Simulation summary

Crystal	Space group	Method	Result	lab value
zinc-blende CdSe	F-43m	SevenNet-0 (machine-learned potential)	V/N 30.0 Å^3/atom	CdSe (P63mc): volume = 28.05 Å³/atom (diffraction)
hexagonal intermetallic Zr$_{3}$Cu$_{4}$Ga$_{2}$	No. 189	MS-B86bl	V/N 15.9 Å^3/atom	-
orthorhombic HgSiS	No. 31	PET-OMAD-S (machine-learned potential)	lowest zone-center optical phonon frequency (negative if imaginary) 41.44 cm^-1	-
trigonal SnSiSSe$_{3}$	No. 156	optB88-vdW	harmonic average of the effective mass of holes over crystal directions 0.597 mₑ	-